DFT results

hexagonal cadmium telluride by PBEsol => atomic volume 34.2 Å3/atom [experimental value: CdTe (F-43m): volume 34.01 Å³/atom (diffraction)]
Rh₃NaB [P6/mmm, hexagonal] by r²SCAN+SOC => atomic volume 13.9 Å3/atom
Fe3Ni2 [C2/m] by PBEsol => atomic volume 10.9 Å3/atom
NbZrSi [Ima2, orthorhombic] by PBEsol => atomic volume 17.3 Å3/atom
PtTiSi [P6₃mc, hexagonal] by r²SCAN => atomic volume 15.4 Å3/atom
HfSSe [P3m1, trigonal], at 0.5 GPa by HSE06+D3(BJ) => atomic volume 22.2 Å3/atom
epsilon-bismuth trioxide, biaxial ε_∥ = -3%, (100) plane by LDA => atomic volume 16.5 Å3/atom [experimental value: unstrained Bi2O3 (Pccn): volume 17.62 Å³/atom (293 K, diffraction)]
tungstenite (tungsten disulphide) [P6₃/mmc, hexagonal], at 2 GPa by rev-vdW-DF2 => atomic volume 17.3 Å3/atom [experimental value: WS2 (P63/mmc) at ambient pressure: volume 17.68 Å³/atom (diffraction)]